First-principles data

Compound & Symmetry & Case & Theory & Remark & Work function φ [eV] & measured \\
\hline
NiAg$_{3}$ & Pm$\bar{3}$m & (1 1 1) surface, 6.9 Å thick layer & DFT (PBE) & - & 4.60 & - \\
1T-TiSe2 & P-3m1 & sheet, 2 layers & optB88-vdW & - & 5.52 & - \\
GaSb (gallium antimonide) & - & (110) surface slab, ≈9 Å thick, Sb → N substitution at the outermost Sb sites & DFT (PBE) & - & 4.65 & - \\
W$_{3}$Ge$_{2}$Si$_{4}$ & C2/m & (1 1 0) surface, 7.6 Å thick layer & DFT-LDA & - & 4.54 & - \\
CrPCl & P3m1 & sheet, 2 layers & DFT-LDA & doubtful & 5.96 & - \\
PdNiAgIn$_{2}$ & P3m1 & (11$\bar{2}$0) surface, 4.4 Å thick layer & DFT (PBEsol) & - & 4.38 & - \\
Fe$_{5}$Ni & Cmmm & (0 1 0) surface, 5.9 Å thick layer & DFT (PBEsol) & - & 5.01 & - \\
rock-salt LuS & Fm-3m & (001) surface, 13.3 Å film & DFT (PBE) & - & 2.32 & - \\
Al$_{2}$Ru & Fm$\bar{3}$m & (3 1 1) surface, 12.2 Å thick layer & DFT-LDA & - & 4.34 & - \\
Mn$_{3}$Al & Fm$\bar{3}$m & (1 1 0) surface, 4.0 Å thick layer & DFT (PBE) & not the ground state; doubtful & 4.73 & - \\
In & Im-3m & (110) surface, 10.5 Å film & DFT-LDA & - & 4.12 & In (tetragonal, I4/mmm): work function 4.12 eV \\
MoReS$_{4}$ & Cm & two-dimensional crystal, 1-layer & DFT (PBE) & - & 4.49 & - \\
graphite (carbon) & P6$_{3}$/mmc & two-dimensional crystal, 2-layer & r2SCAN meta-GGA & doubtful & 4.36 & C (graphene monolayer, P63/mmc): work function 4.4 eV (monolayer, UPS) \\
Sc$_{2}$Pb & P6$_{3}$/mmc & (10$\bar{1}$0) surface, 8.9 Å thick layer & DFT-LDA & - & 3.84 & - \\
GaBP$_{2}$ & R3m & (11$\bar{2}$0) surface, 5.3 Å thick layer & DFT-LDA & - & 5.40 & - \\
HfZr & R$\bar{3}$m & (10$\bar{1}$0) surface, 6.4 Å thick layer & vdW-DF-cx & - & 3.79 & - \\
WMo & Cmmm & (010) surface, 9.0 Å film & WC & - & 5.00 & - \\
NiCo2Si6 & P-3m1 & (11-20) surface, 3.8 Å film & r2SCAN meta-GGA & - & 4.78 & - \\
SrCaN & P2/m & (1 1 0) surface, 6.3 Å thick layer & DFT (PBEsol) & - & 2.37 & - \\
BiSbSe$_{2}$Te & - & selenium-site iodine (next to 1 Bi and 2 Sb) in a sheet, substituted fraction x = 1/8 & DFT (PBEsol) & doubtful & 4.64 & - \\
rock-salt zirconium monocarbide & - & (1 1 0) surface, 8.3 Å thick layer & optB86b-vdW & - & 3.78 & ZrC (Fm-3m): work function 3.8 eV \\
VNbO$_{4}$ & I$\bar{4}$m2 & (1 0 0) surface, 5.8 Å thick layer & DFT (PBE) & - & 3.98 & - \\
Janus PtSSe & - & two-dimensional crystal, 4-layer & DFT-LDA & - & 5.80 & - \\
ThNiIn & P-62m & (10-10) surface, 18.8 Å film & DFT (PBEsol) & - & 3.16 & - \\